DFT results

1. Sr2Zn2Sb2O (P63/mmc), (0001) surface, ending in SrO over Zn, from the bulk band edges: r2SCAN E$_{vac}$ − E$_{VBM}$ 2.00 eV
2. ZrS2 (R-3m), (0001) surface, ending in S over Zr, S and S, from the bulk band edges: HSE06 E$_{vac}$ − E$_{VBM}$ 6.90 eV [observed: ZrS2 (P-3m1): ionisation energy 6.9 eV (single crystal, (001) face, photoemission threshold)]
3. orthorhombic Ag$_2$FeGeSe$_4$ (Pmn2$_1$), (010)-oriented surface, outermost layer Ag$_2$Se$_2$, subsurface FeGeSe, from the bulk band edges: r2SCAN E$_{vac}$ − E$_{VBM}$ 5.13 eV
4. 2H-BaNiO3 (P63/mmc), (10-10) surface, ending in Ba over O, from the bulk band edges: HSE06 E$_{vac}$ − E$_{VBM}$ 5.21 eV
5. spinel Y$_2$MgSe$_4$, (111)-oriented surface, outermost layer half a layer of Y, subsurface Mg, from the bulk band edges: r²SCAN+rVV10 E$_{vac}$ − E$_{VBM}$ 5.20 eV
6. CaSnSiO5 (C2/c), (100) surface, ending in O over O and CaSnSiO, from the bulk band edges: HSE06 E$_{vac}$ − E$_{VBM}$ 7.96 eV
7. orthorhombic lanthanum bismuth aluminum oxide LaBiAl$_2$O$_6$ (Imm2), (130)-oriented surface, outermost layer half a layer of LaO, subsurface O, from the bulk band edges: r2SCAN E$_{vac}$ − E$_{VBM}$ 5.83 eV
8. triclinic silver iron fluoride Ag$_3$FeF$_8$ (P1), (010)-oriented surface, outermost layer F, subsurface F and Fe, from the bulk band edges: r2SCAN E$_{vac}$ − E$_{VBM}$ 7.24 eV
9. orthorhombic barium bismuth indium selenide Ba$_2$BiInSe$_5$ (Cmc2$_1$), (100)-oriented surface, outermost layer half a layer of Ba$_2$BiInSe$_5$, subsurface Ba$_2$BiInSe$_5$, from the bulk band edges: r²SCAN+rVV10 E$_{vac}$ − E$_{VBM}$ 4.88 eV
10. rhombohedral rubidium calcium bromide Rb$_4$CaBr$_6$ (R$\bar{3}$c), (10$\bar{1}$1)-oriented surface, outermost layer Rb, subsurface Br, from the bulk band edges: HSE06 E$_{vac}$ − E$_{VBM}$ 6.77 eV
11. tetragonal Cu$_2$Te$_2$O$_5$Cl$_2$ (P$\bar{4}$), (110)-oriented surface, outermost layer O, subsurface Cl, from the bulk band edges: HSE06 E$_{vac}$ − E$_{VBM}$ 7.46 eV
12. orthorhombic RhPS (Pca2$_1$), (010)-oriented surface, outermost layer S, subsurface Rh, from the bulk band edges: r2SCAN E$_{vac}$ − E$_{VBM}$ 5.81 eV
13. cubic ordered Ga$_{0.25}$Al$_{0.75}$Sb (P$\bar{4}$3m), (210)-oriented surface, outermost layer half a layer of GaAl, subsurface 2 Sb, from the bulk band edges: r²SCAN+rVV10 E$_{vac}$ − E$_{VBM}$ 4.86 eV
14. Ag2GeO3 (P212121), (011) surface, ending in half a plane of Ag over Ag, from the bulk band edges: HSE06 E$_{vac}$ − E$_{VBM}$ 6.22 eV
15. Rb3AuPb4 (Pmmn), (010) surface, ending in half a plane of Rb over Pb, from the bulk band edges: r2SCAN (remark: The ionisation energy lies outside the usual range, so it may be wrong) E$_{vac}$ − E$_{VBM}$ 1.48 eV
16. orthorhombic strontium manganese antimonide Sr$_2$MnSb$_2$ (Pnma), (100)-oriented surface, outermost layer half a layer of Sb, subsurface 2 Sb and Mn, from the bulk band edges: HSE06 E$_{vac}$ − E$_{VBM}$ 5.04 eV
17. monoclinic zinc manganese telluride Zn$_2$MnTe$_3$ (Cc), (010)-oriented surface, outermost layer ZnMnTe$_2$, subsurface Zn$_2$Te$_2$, from the bulk band edges: r²SCAN+rVV10 E$_{vac}$ − E$_{VBM}$ 5.50 eV
18. rhombohedral CaAl$_2$O(BO$_3$)$_2$ (R$\bar{3}$c), (01$\bar{1}$8)-oriented surface, outermost layer O, subsurface Al, O and O, from the bulk band edges: r2SCAN E$_{vac}$ − E$_{VBM}$ 7.65 eV
19. CrCl2 (Pnnm), (110) surface, ending in Cl over Cl and 2 Cr, from the bulk band edges: HSE06 E$_{vac}$ − E$_{VBM}$ 7.15 eV
20. double perovskite lanthanum zinc titanate, (10$\bar{1}$)-oriented surface, outermost layer O, subsurface O and O, from the bulk band edges: r2SCAN E$_{vac}$ − E$_{VBM}$ 5.85 eV
21. Cu3GaAl2Se6 (C2), (001) surface, ending in CuGaSe2 over CuAlSe2 and CuGaSe2, from the bulk band edges: r2SCAN E$_{vac}$ − E$_{VBM}$ 5.16 eV
22. CsHg5Cl11 (C2/m), (110) surface, ending in Cl (out of HgCl) over Hg, from the bulk band edges: r²SCAN+rVV10 E$_{vac}$ − E$_{VBM}$ 7.78 eV
23. monoclinic CsVO$_2$(SeO$_3$) (P2$_1$), (100)-oriented surface, outermost layer O, subsurface O, from the bulk band edges: HSE06 E$_{vac}$ − E$_{VBM}$ 7.98 eV
24. monoclinic cobalt zirconium sulfide CoZr$_2$S$_4$ (Cm), (100)-oriented surface, outermost layer 4 S, subsurface 4 Zr, 4 S and Co, from the bulk band edges: r2SCAN E$_{vac}$ − E$_{VBM}$ 5.65 eV
25. tetragonal barium praseodymium zinc oxide BaPr$_2$ZnO$_5$ (I4/mcm), (101)-oriented surface, outermost layer half a layer of O, subsurface Pr, from the bulk band edges: HSE06 (remark: 4f levels left out) E$_{vac}$ − E$_{VBM}$ 6.03 eV
26. orthorhombic MgB$_2$C$_2$ (Cmce), (001)-oriented surface, outermost layer half a layer of Mg, subsurface BC$_3$, B$_6$C$_2$ and BC$_3$, from the bulk band edges: r2SCAN E$_{vac}$ − E$_{VBM}$ 3.76 eV
27. hexagonal barium titanate, (10$\bar{1}$2)-oriented surface, outermost layer 2 O, subsurface half a layer of Ba$_4$O$_4$, Ti and O, from the bulk band edges: r2SCAN E$_{vac}$ − E$_{VBM}$ 5.34 eV
28. cubic yttrium carbide Y$_4$C$_3$ (I$\bar{4}$3d), (110)-oriented surface, outermost layer half a layer of C, subsurface C and Y, from the bulk band edges: r2SCAN E$_{vac}$ − E$_{VBM}$ 3.44 eV
29. trigonal ordered Cd$_{0.5}$Zn$_{0.5}$Se (P3m1), (10$\bar{1}$0)-oriented surface, outermost layer CdSe, subsurface ZnSe, from the bulk band edges: HSE06 E$_{vac}$ − E$_{VBM}$ 5.99 eV
30. monoclinic Cu$_2$Al$_2$Se$_3$S (C2), (110)-oriented surface, outermost layer Cu, subsurface Se, from the bulk band edges: HSE06 E$_{vac}$ − E$_{VBM}$ 5.84 eV
31. rhombohedral barium hexafluoroiridate(IV) (R$\bar{3}$), (14$\bar{5}$0)-oriented surface, outermost layer F (out of BaIrF$_2$), subsurface half a layer of F, half a layer of F, BaIrF (out of BaIrF$_2$) and 2 F, from the bulk band edges: r2SCAN E$_{vac}$ − E$_{VBM}$ 6.81 eV
32. monoclinic GeBr$_2$F$_{10}$ (P2$_1$/c), (010)-oriented surface, outermost layer F, subsurface F and Br, from the bulk band edges: r²SCAN+rVV10 E$_{vac}$ − E$_{VBM}$ 8.51 eV